* Ag1 Mg1 O4 V1 (space group Pnma): PBE+U unit cell dimension a 9.583 Å, unit-cell parameter b 6.773 Å, unit-cell parameter c 5.379 Å [measured: a = 9.429, b = 6.747, c = 5.336 Å (single crystal, single-crystal X-ray diffraction, on the paper's own axes)]